Simulation summary

compound & space group & theory & mean atomic volume [A^3/atom] & experiment \\
\hline
CuBiSCl2 & Cmcm & r²SCAN+D3(BJ) & 21.3 & volume 21.81 Å³/atom (diffraction) \\